Crystal & Symmetry & Case & Method & Remark & Result & expt. \\
\hline
Ar (argon) & P6$_3$/mmc & at a pressure of 8 GPa & r2SCAN+D3(BJ) & - & mean atomic volume 23.0 Å3/atom & - \\
Cs2NiF4 & I4/mmm & - & OFR2 & doubtful: it includes the strain energy of another functional's geometry & formation enthalpy -2.40 eV atom⁻¹ & - \\
rhombohedral barium bismuth oxide & - & +3.6% [0001]/[11$\bar{2}$0] shear strain & r²SCAN & doubtful: the cells may differ in a second way, such as a distortion that only some of them made, so their differences needn't come from the stated change & E(ε) − E(0) 1.742 meV per atom & - \\
Sc$_2$Ru$_4$GaIn & P4/mmm & - & PET-MAD-S 1.6 (machine-learned potential) & - & mean atomic volume 15.6 Å3/atom & - \\
CaSn2Zn3O6 & P4mm & - & r2SCAN+D3(BJ) & - & mean atomic volume 15.6 Å3/atom & - \\
MnNi2 & C2/m & +0.75% uniaxial strain along [010] & MEAM (force field) & - & E(ε) − E(0) 0.354 meV per atom; uniaxial stress (tension positive) 1.305 GPa & - \\
Cu & Fm-3m & - & r²SCAN & - & single-crystal elastic constant C44 93.80 GPa; ν (Hill average) 0.340; longitudinal wave velocity of the polycrystalline aggregate 5.106 km s⁻¹; transverse sound velocity v$_t$ of the polycrystalline aggregate 2.512 km s⁻¹; Debye temperature (elastic) 372.3 K & C44 75.3 GPa, Poisson's ratio 0.35 (annealed), longitudinal speed of sound 4760 m/s (298 K, annealed), transverse speed of sound 2.26 km/s (293 K, isotropic solid), Debye temperature 343 K (compiled low-temperature limit) \\
wurtzite GaAs & P63mc & - & HSE06+BSE & - & median optical transition energy 3.789 eV & - \\
Mn$_2$Cu$_3$ & I4/mmm & - & PBEsol+DMFT & not the ground state & largest long-lived d-shell local moment in the paramagnetic state 3.663 Bohr magnetons; instantaneous d-shell moment (maximum over sites) 3.778 Bohr magnetons & - \\
BeMg$_3$S$_2$Te$_2$ & R3m & - & HISS & - & calculated band-gap energy 2.75 eV & - \\
SrAg$_3$Al$_2$ & P6/mmm & - & PBEsol+D3(BJ) & - & formation enthalpy -0.24 eV atom⁻¹ & - \\
ZnInBiTe & R3m & - & optPBE-vdW & - & average DOS within approximately ±0.2 eV of the Fermi level 0.053 states/eV per atom & - \\
BeMg2SeTe2 & Imm2 & +2.4% biaxial strain in the (010) plane & GGA-PBEsol & - & strong-absorption onset (α = 10 μm⁻¹) 3.306 eV; reflectance (589 nm) 23.57 %; refractive index at a wavelength of 589 nm 2.885; extinction coefficient at 589 nm 0.073; refractive index at a wavelength of 193 nm 1.483; extinction coefficient at 193 nm 2.374 & - \\
Mg$_2$AgO$_6$I & R3 & 62% unlike-species pairs, R3 ordering & HSE & - & calculated band-gap energy 0.00 eV & - \\
HgSn$_4$S$_2$Te$_3$ & I4/mmm & - & r²SCAN & - & ρ$_{calc}$ 6.373 g/cm3; average distance from each atom to its closest neighbor 2.865 Å; a-axis lattice constant 4.269 Å; unit cell dimension c 32.08 Å; mean bond length between the Hg site and its 6 nearest neighbours 3.143 Å & - \\
AgGaGeSe$_4$ & I$\bar{4}$ & - & MACE-MPA-0 (machine-learned potential) & without LO-TO splitting & highest phonon wavenumber at q = 0 (without LO–TO splitting) 240 cm^-1 & - \\